How well do first-principles methods describe C13H17Cl2N5O2Pt (P-1)?

Volume. Calculations give 10.28 Å³/atom with r2SCAN+rVV10 and 10.46 Å³/atom with rVV10. Experiment gives 11.02 Å³/atom (301 K, diffraction).